Simulation summary

HSE06 gives an ultrathin sheet of Hf2TiS6 a calculated widest band gap in the vicinity of the Fermi level of 1.464 eV and a calculated electronic gap between occupied and empty levels of 1.464 eV.
LAK predicts that a Sb-on-Si substitution (Sb_Si) in beta-carborundum (substitution level 1/16) has a calculated widest band gap in the vicinity of the Fermi level of 2.088 eV and a calculated electronic gap between occupied and empty levels of 0.000 eV. Experimentally, undoped SiC (3C, F-43m) has a band gap of 2.4 eV (300 K).
BLYP predicts that rhombohedral LiF2H in #166 has a calculated widest band gap in the vicinity of the Fermi level of 7.870 eV and a calculated electronic gap between occupied and empty levels of 7.870 eV.
PBE+D3 gives the neutral P vacancy (V_P) (site 1 of 2) in monoclinic ordered AlP0.8As0.2 in #8 (30 atoms per supercell) a calculated widest band gap in the vicinity of the Fermi level of 0.759 eV and a calculated electronic gap between occupied and empty levels of 0.133 eV.
PBEsol predicts that HfZr3O8 in Immm has a calculated widest band gap in the vicinity of the Fermi level of 3.542 eV and a calculated electronic gap between occupied and empty levels of 3.542 eV.
PBE+D3(BJ) predicts that trigonal ordered InTe0.25Se0.5S0.25 in #156 has a calculated widest band gap in the vicinity of the Fermi level of 0.241 eV and a calculated electronic gap between occupied and empty levels of 0.241 eV.
WC predicts that monoclinic ordered YTa0.5Nb0.5O4 in #5 has a calculated widest band gap in the vicinity of the Fermi level of 3.657 eV and a calculated electronic gap between occupied and empty levels of 3.657 eV.
PBE predicts that A-type lanthanum sesquioxide has a calculated widest band gap in the vicinity of the Fermi level of 3.868 eV and a calculated electronic gap between occupied and empty levels of 3.868 eV. In experiments on La2O3 (P-3m1), the band gap is 5.5 eV.
r2SCAN gives a Ga-on-Cd substitution (Ga_Cd) (next to 4 Te) in orthorhombic ordered Mg0.5Cd0.5S0.25Te0.75 in #25 (substitution level 1/8) a calculated widest band gap in the vicinity of the Fermi level of 1.464 eV and a calculated electronic gap between occupied and empty levels of 0.000 eV.
r2SCAN predicts that an O-on-F substitution (O_F) (next to 1 Co) in orthorhombic NaCoF4 in #65 (doped with 25% oxygen) has a calculated widest band gap in the vicinity of the Fermi level of 1.072 eV and a calculated electronic gap between occupied and empty levels of 1.072 eV.
HSE06 gives the neutral O vacancy (V_O) (site 1 of 4) in orthorhombic SrPbTi2O6 in #25 (30 atoms per supercell) a calculated widest band gap in the vicinity of the Fermi level of 3.015 eV, a calculated electronic gap between occupied and empty levels of 0.751 eV, a total spin magnetic moment of the cell of 0.005 Bohr magnetons and a maximum local spin moment of 0.001 Bohr magnetons. Experimentally, Pb0.5Sr0.5TiO3 (alloy) has an optical gap of 3.55 eV (film).
revPBE+D3(BJ) predicts that a neutral O interstitial (O_i) in monoclinic ordered Ga1.5Al0.5O3 in #8 (30 atoms per supercell) has a calculated widest band gap in the vicinity of the Fermi level of 2.607 eV and a calculated electronic gap between occupied and empty levels of 2.607 eV. When Ga1.5Al0.5O3 (alloy, monoclinic beta, C2/m) is measured, the band gap is 5.15 eV (film, XPS energy loss onset).
HSEsol predicts that GaAl2As3 in P3m1 has a calculated widest band gap in the vicinity of the Fermi level of 1.952 eV and a calculated electronic gap between occupied and empty levels of 1.952 eV.
PBE+D3(BJ) gives monoclinic GeSi2N4 in #11 a calculated widest band gap in the vicinity of the Fermi level of 3.497 eV and a calculated electronic gap between occupied and empty levels of 3.497 eV.
HSE06 predicts that trigonal TiSnSe4 in #156 has a calculated widest band gap in the vicinity of the Fermi level of 0.739 eV and a calculated electronic gap between occupied and empty levels of 0.739 eV.
HSE06@PBE gives a N-on-O substitution (N_O) (4-fold site) in fergusonite yttrium orthoniobate in #15 (doped with 6.25% nitrogen) a calculated widest band gap in the vicinity of the Fermi level of 2.775 eV, a calculated electronic gap between occupied and empty levels of 2.011 eV, a total spin magnetic moment of the cell of 1 Bohr magnetons and a maximum local spin moment of 0.246 Bohr magnetons. Experiment gives undoped YNbO4 (C2/c) a band gap of 4.4 eV (transmittance).
PW91 predicts that a Si-on-Ga substitution (Si_Ga) (site 1 of 5) in trigonal Ga5InN6 in #156 (substitution level 1/15) has a calculated widest band gap in the vicinity of the Fermi level of 0.398 eV and a calculated electronic gap between occupied and empty levels of 0.000 eV.
HSE06@PBE predicts that W2Mo2S3Se5 in Pm has a calculated widest band gap in the vicinity of the Fermi level of 1.223 eV and a calculated electronic gap between occupied and empty levels of 1.223 eV.
PBE predicts that a Cd-on-Tl substitution (Cd_Tl) in tetragonal thallium monoiodide in #139 (+1% biaxial strain in the (001) plane, 1/16 doping) has a calculated widest band gap in the vicinity of the Fermi level of 0.913 eV and a calculated electronic gap between occupied and empty levels of 0.000 eV. As measured, undoped TlI (Cmcm) has a band gap of 2.79 eV.
vdW-DF-cx gives the neutral Sb vacancy (V_Sb) (6-fold site) in orthorhombic diantimony triselenide in #62 (40 atoms per supercell) a calculated widest band gap in the vicinity of the Fermi level of 0.759 eV and a calculated electronic gap between occupied and empty levels of 0.000 eV. Experiment gives undoped Sb2Se3 (orthorhombic, (Sb2Se3)n ribbons along c, Pnma) a band gap of 1.29 eV (single crystal, 300 K, optical absorption).
r2SCAN predicts that Bi substituting for Sn in SnGe2O6 in C2/c (1 in 4) has a calculated widest band gap in the vicinity of the Fermi level of 2.012 eV and a calculated electronic gap between occupied and empty levels of 0.323 eV.
HSE06 predicts that a Fe-on-Ni substitution (Fe_Ni) in rhombohedral nickelous oxide in #166 (substitution level 1/14) (remark: doubtful) has a calculated widest band gap in the vicinity of the Fermi level of 2.752 eV. As measured, undoped NiO (R-3m) has a band gap of 4.0 eV (powder, O K-edge x-ray emission and absorption).
B3LYP gives a Sb-on-Se substitution (Sb_Se) (site 1 of 2) in orthorhombic ordered AlSeCl0.5Br0.5 in #25 (ε_biaxial = -1.2%, strain plane (001) in the ordered-cell basis, Sb doping level 12.5%) a calculated widest band gap in the vicinity of the Fermi level of 0.671 eV and a calculated electronic gap between occupied and empty levels of 0.000 eV.
PBE0 gives cristobalite-type boron orthophosphate a calculated widest band gap in the vicinity of the Fermi level of 10.32 eV and a calculated electronic gap between occupied and empty levels of 10.32 eV.
PBE+D3(BJ) gives a N-on-O substitution (N_O) (site 1 of 3) in orthorhombic zinc diselenite in #60 (substitution level 1/20) a calculated widest band gap in the vicinity of the Fermi level of 2.671 eV and a calculated electronic gap between occupied and empty levels of 0.092 eV.
LDA gives the neutral Cd vacancy (V_Cd) in trigonal ordered Mg0.5Cd0.25Zn0.25O in #156 (32 atoms per supercell) (remark: doubtful: the moment doesn't fit the electron count, so bands are partly filled on this k-mesh) a calculated widest band gap in the vicinity of the Fermi level of 1.142 eV and a calculated electronic gap between occupied and empty levels of 0.000 eV.
HSEsol predicts that the neutral Ca vacancy (V_Ca) in scheelite-type calcium selenate (24 atoms per supercell) has a calculated widest band gap in the vicinity of the Fermi level of 4.412 eV, a calculated electronic gap between occupied and empty levels of 0.451 eV, a total spin magnetic moment of the cell of 2 Bohr magnetons and a maximum local spin moment of 0.390 Bohr magnetons.
GLLB-SC predicts that Te substituting for Se (site 3 of 4) in InGa3Se4 in P3m1 (1 in 16) has a calculated widest band gap in the vicinity of the Fermi level of 1.107 eV and a calculated electronic gap between occupied and empty levels of 1.107 eV.
PBE predicts that rutile SnO2 in P42/mnm has a calculated widest band gap in the vicinity of the Fermi level of 1.014 eV and a calculated electronic gap between occupied and empty levels of 1.014 eV. In the lab, it shows a band gap of 3.6 eV (bulk).
HSE06+D3(BJ) gives neutral Al on the Ga site (Al_Ga) (site 1 of 6) in triclinic Ga6AlAs6Sb in #1 (28 atoms per supercell) a calculated widest band gap in the vicinity of the Fermi level of 1.295 eV and a calculated electronic gap between occupied and empty levels of 1.295 eV.
PBEsol+D3 gives the neutral P vacancy (V_P) (next to 2 Al and 2 Ga) in orthorhombic ordered Ga0.8Al0.2P in #44 (30 atoms per supercell) a calculated widest band gap in the vicinity of the Fermi level of 0.606 eV and a calculated electronic gap between occupied and empty levels of 0.000 eV.
PBEsol gives the neutral Na vacancy (V_Na) in O3-type sodium thiochromite (28 atoms per supercell) a calculated widest band gap in the vicinity of the Fermi level of 0.821 eV and a calculated electronic gap between occupied and empty levels of 0.000 eV.